hexagonal La4CuGaAs2F2 (space group #187)
functional: r2SCAN meta-GGA
enthalpy of formation: -2.1 eV atom⁻¹

hexagonal Ti13Nb2Al3Sb9 (space group #193)
functional: r2SCAN meta-GGA
density: 6.79 g/cm^3
energy relative to competing phases: 26 meV atom⁻¹
cohesive energy Ec: 4.50 eV atom⁻¹
density of states at the Fermi energy: 0.64 per eV per atom

tetragonal Ca7PbCu8O16 (space group #123), (101)-oriented surface
functional: r2SCAN meta-GGA
remark: may be polar
surface formation energy: 1.1 J m-2

rhombohedral YTh3C4 (space group #166)
functional: r2SCAN meta-GGA
magnetization M: 0.0 μB per atom

tetragonal HfPt5Sb2 (space group #139)
functional: r2SCAN meta-GGA
bulk modulus K: 55 GPa

triclinic KCa2La2Fe2TiSbO12 (space group #2)
functional: r2SCAN meta-GGA
enthalpy of formation: -2.8 eV atom⁻¹

BaBeO2 (space group Cmce)
functional: r²SCAN+rVV10
density: 5.76 g/cm^3
energy relative to competing phases: -20 meV atom⁻¹
cohesive energy Ec: 5.94 eV atom⁻¹

rhombohedral MnFe3AuN4 (space group #160)
functional: r2SCAN meta-GGA
density: 7.52 g/cm^3
cohesive energy Ec: 4.54 eV atom⁻¹
density of states at the Fermi energy: 0.305 per eV per atom

orthorhombic RbNbTeO6 (space group #74)
functional: r²SCAN+rVV10
theoretical energy gap: 3.1 eV

GaIrV2O8 (space group Cm)
functional: r²SCAN+U
volume: 10 Å³/atom

monoclinic SrCaBiTaO6 (space group #4)
functional: r2SCAN meta-GGA
magnetization M: 0.0 μB per atom

cubic strontium titanate (space group #221)
functional: r²SCAN+rVV10
volume: 12 Å³/atom
expt.: volume = 11.85 Å³/atom (diffraction)

hexagonal thallium bismuth sulfide (space group #194)
functional: r2SCAN meta-GGA
magnetization M: 0.0 μB per atom

orthorhombic TbNiGa4 (space group #63), (010)-oriented surface, treated as non-magnetic
functional: r2SCAN meta-GGA
workfunction: 4.3 eV

tetragonal chromium diboride (space group #141)
functional: r2SCAN meta-GGA
bulk modulus K: 260 GPa
expt.: CrB2 (P6/mmm): bulk modulus = 230 GPa (powder, high-pressure X-ray diffraction)

tetragonal MnTi4O10 (space group #88), (211)-oriented surface
functional: the study of adsorption in HSE06 (starting from r²SCAN's structures)
ΔE_ads(H2O) at the HSE06 level: -0.79 eV
ΔE_ads(NH3) at the HSE06 level: -1.29 eV
adsorption energy of H2O relative to that of NH3 at the HSE06 level: 0.51 eV

CaMo2SiO4(PO4)2 (space group C2/c)
functional: rev-vdW-DF2
density: 3.48 g/cm^3
energy relative to competing phases: 128 meV atom⁻¹
density of states at the Fermi energy: 0.30 per eV per atom

Ag2Al2Sn3GeS8 (space group P21), In on Sn's site
functional: r²SCAN+rVV10, against HSE06's band edges
EC − ED: 1.53 eV
defect acceptor level above the valence band edge: 1.05 eV

cubic LaGa26As27 (space group #216)
functional: r²SCANh
volume: 23 Å³/atom

tetragonal ZrIrPt2 (space group #123)
functional: DFT (PBEsol)
volume: 16 Å³/atom

triclinic BaCaH4 (space group #2)
functional: DD-RSH-CAM with spin-orbit coupling
theoretical energy gap: 4.0 eV

trigonal BaCdO2 (space group #154), interstitial oxygen (O_i)
functional: r2SCAN meta-GGA
binding energy of a single interstitial O atom: -0.24 eV
relaxation volume of one O interstitial: 1.7 Å^3
change in total cell magnetisation on addition of one oxygen atom: 0.00 μB

Na6Ga3Al3Te4O24 (space group I-43d)
functional: HSE06 hybrid DFT
theoretical energy gap: 4.4 eV

hexagonal La5Sn3C (space group #193), (11-20)-oriented surface
functional: r2SCAN meta-GGA
workfunction: 3.8 eV

monoclinic Hf3TiGe7TcF32 (space group #8)
functional: r²SCAN+rVV10
remark: the magnetic order is undecided
site magnetic moment (max.): 3.60 μB

tetragonal Ti5ZnSb2 (space group #140)
functional: r²SCAN+rVV10
bulk modulus K: 129 GPa

Cr3C6Sb2Te2 (space group P-3m1)
functional: r2SCAN meta-GGA
shear modulus G: 31 GPa
E-modulus: 77 GPa

rhombohedral Be5Se3F10 (space group #148)
functional: HSE06 hybrid DFT
theoretical Eg^dir: 3.59 eV
theoretical fundamental gap including spin–orbit effects: 3.48 eV
density: 2.78 g/cm^3
energy relative to competing phases: 23 meV atom⁻¹

monoclinic K2TiO2(O2) (space group #15)
functional: r2SCAN meta-GGA
volume: 15 Å³/atom

tetragonal LaYMgO4 (space group #107), (101)-oriented surface
functional: r2SCAN meta-GGA
surface formation energy: 0.9 J m-2

orthorhombic Ni5Cu7 (space group #65)
functional: r2SCAN meta-GGA
shear modulus G: 72 GPa
E-modulus: 192 GPa

monoclinic Be13C5N2 (space group #5), boron atom occupying a carbon lattice site (B_C)
functional: the study of a defect (r²SCAN, against HSE06's band edges)
formation energy of the defect with the Fermi level at mid-gap, under growth conditions that favour it: 0.90 eV